According to PBE, Sc3Al2N5 [C2/m] has a shortest interatomic distance d_min of 2.025 Å.
According to PET-OMAD-S (machine-learned potential), W-site Ti (site 2 of 2) in ordered W0.5Mo0.5N [P3m1] (1 in 8) has a substitution energy of -2.87 eV.
According to PBE, the (100) surface of BaFe2P2O8 [P-1] (8.1 Å film) has an electron affinity (EA) of 4.20 eV.
According to r2SCAN, the (110) surface of AlN [F-43m] (15.5 Å film) has an electron affinity (EA) of 2.54 eV. In experiments on AlN (wurtzite, P63mc), the electron affinity is 1.9 eV (298 K).
At the PET-OMAD-S (machine-learned potential) level, ZnGeN2 (zinc germanium nitride) [R-3m] shows an enthalpy of formation of 0.04 eV/atom.
According to PBE, zinc blende mercury selenide has a volume of 30.7 Å³ per atom. In experiments on HgSe (F-43m), the volume is 28.07 Å³/atom (diffraction).
According to PBEsol, a (0001) slab of beta-molybdenum disilicide [P6222] (8.8 Å film) has a workfunction of 4.27 eV. When MoSi2 (I4/mmm) is measured, the work function is 4.5 eV (approximate mid-value of reported values).
According to PBEsol, a neutral vacant Al site in AgCoAl [I4mm] (27-atom cell) (remark: doubtful) has a total spin magnetic moment of the cell of 3.251 μB.
At the HSE06@PBE level, the (11-20) surface of HfSiC2 [P3m1] (6.7 Å film) shows a computed minimum direct band gap of 1.979 eV.
According to r2SCAN, the (110) surface of chalcopyrite CdGeAs2 [I-42d] (8.4 Å film) has an electron affinity (EA) of 4.44 eV.
At the PBE level, the (110) surface of half-Heusler TiPtGe [F-43m] (8.3 Å film) shows an ionisation energy of 4.03 eV.
At the PBEsol level, BaSr3Mg2P3Cl3 [Cm] (remark: doubtful: the cell and its end members may not have kept one structure) shows a ΔE_mix vs. C2/m Ba4Mg2P3Cl3 and C2/m Sr4Mg2P3Cl3 of -8.537 meV atom⁻¹.
According to PBE, SnSiGe2O8 [P-1] (remark: doubtful) has a reciprocal of the direction-averaged inverse hole effective mass of 2.963 m0.
According to HSE06, a (110) slab of zinc blende cadmium sulfide [F-43m] (6.2 Å film) has a computed Eg of 2.82 eV. Measurements on bulk CdS (sphalerite, F-43m) find a band gap of 2.4 eV.
According to RPBE+D3, BaSrAg4As4 [I41/amd] (remark: doubtful: it includes the strain energy of another functional's geometry) has an enthalpy of formation of -0.52 eV/atom.
At the PBEsol level, In4GaAlN6 [Cm] shows a wavenumber of the lowest-lying optical phonon at the Brillouin zone centre (negative if imaginary) of 97.94 cm-1.
According to SevenNet-l3i5 (machine-learned potential), In3PSbAs [Pmm2] has an isotropic shear modulus μ (Hill approximation) of 20.94 GPa, a VRH Young's modulus of 54.36 GPa, a highest Γ-point phonon frequency of the simulation cell of 302.3 cm-1, a ΔE_mix vs. Pmm2 In3PAs2 and Pmm2 In3PSb2 of -2.843 meV atom⁻¹, a Poisson's ratio (Hill) of 0.298 and an empirical Vickers hardness estimate of 3.162 GPa.
According to r2SCAN, a 2D form of PbS (lead sulfide) has an electron affinity (EA) of 2.50 eV.
According to revPBE+D3(BJ), a neutral Ga vacancy in a sheet of GaSe (36-atom cell) (remark: doubtful: the moment doesn't fit the electron count, so bands are partly filled on this k-mesh) has a total spin magnetic moment of the cell of 0.659 μB and a maximum local spin moment of 0.033 μB.
At the PBEsol level, ZrCrRu2 [P4/mmm] shows a magnetization M of 0.55 Bohr magnetons per atom.
According to r2SCAN+D3(BJ)-ATM, a (11-20) slab of KCaCO3F [P-6m2] (10.3 Å film) has a computed minimum direct band gap of 4.727 eV.
At the r2SCAN level, a neutral vacant Ca site in Ca6BiSiN2 [Fm-3m] (40-atom cell, from the pure elements) shows a formation energy of 4.20 eV.
At the PBE+D3 level, a (110) slab of SrZn2Ag [P4/mmm] (12.1 Å film) (remark: doubtful: it includes the strain energy of another functional's geometry) shows a surface formation energy of 0.74 J m-2.
According to PBE, a neutral Sb vacancy in Al2SbP [P-4m2] (32-atom cell, from the pure elements) has a formation energy of 2.30 eV.